We ran DFT-r2SCAN on Ti$_2$MoCu (Fm$\bar{3}$m, no. 225) and found that its formation energy is -0.1 eV per atom.

We ran SevenNet-0 (machine-learned potential) on a cobalt dopant on a gallium site in wurtzite GaP (1 in 18) and found that its substitution energy is 1.0 eV.

We ran DFT-HSE06 on a (010) film of VHf3NbC5 (about 9 Å thick (on the ordered crystal's own axes), with W for the outermost Nb) and found that its calculated band gap is 0.0 eV.

We ran WC on the (110) ZrRhCuIn surface (F$\bar{4}$3m, no. 216) (6.8 Å film) and found that its density of states within about 0.2 eV of the Fermi level is 0.675 states/eV per atom.

We ran DFT (LDA) on Sb substituting for Se in CdSe (Fm-3m) (1 in 27) (remark: doubtful: it includes the strain energy of another functional's geometry) and found that its substitution energy is 1.6 eV.

We ran DFT-r2SCAN on Sn$_3$Ge$_4$S$_3$Te$_4$ (Cm, no. 8) and found that its formation energy is -0.2 eV per atom.

We ran SCAN on In substituting for Si (site 6 of 6) in PdSi3P2 (P1) (1 in 18) (remark: doubtful: it includes the strain energy of another functional's geometry) and found that its substitution energy is 1.1 eV.

We ran SG4 on a (11$\bar{2}$0) slab of NiAuSnSb (about 10 Å thick (on the ordered crystal's own axes), with In for the outermost Sn) and found that its density of states within about 0.2 eV of the Fermi level is 0.546 states/eV per atom.

When an ultrathin sheet of CuBiSeTe (R$\bar{3}$m, no. 166) (2 layers) is calculated with rev-vdW-DF2, the electron affinity is 4.9 eV.

We ran DFT-r2SCAN on the (11-20) surface of AuCu3Sn2Bi2 (P3m1) (6.4 Å film) (remark: doubtful) and found that its density of states within about 0.2 eV of the Fermi level is 0.429 states/eV per atom.

We ran r2SCAN+D3(BJ)-ATM on the (101) AgBiOSe surface (P4/nmm, no. 129) (11.0 Å film) and found that its surface energy is 0.8 J/m².

We ran DFT-PBEsol on a lithium dopant on a platinum site in orthorhombic PtSi (Pnma, no. 62) (1 in 16) and found that its density of states within about 0.4 eV of the Fermi level is 0.248 states/eV per atom.

We ran HISS on the (010) ordered Cd$_{0.2}$Zn$_{0.8}$S surface (Imm2, no. 44) (9.6 Å film) and found that its calculated band gap is 3.7 eV. In experiments on Cd0.2Zn0.8S (alloy, F-43m), the band gap is 3.25 eV (film, 190 nm, optical absorption).

We ran r2SCAN+D3(BJ)-ATM on KCd2F5 (Immm) and found that its formation energy is -2.6 eV per atom.

We ran DFT-PBEsol on the (110) Sr$_3$Zn$_3$Ga surface (P$\bar{1}$, no. 2) (8.4 Å film) and found that its density of states within about 0.2 eV of the Fermi level is 0.746 states/eV per atom.

We ran DFT-HSE06 on K₂NaSbCl₆ (R3) and found that its lattice constant a is 7.504 Å and its lattice constant c is 18.58 Å.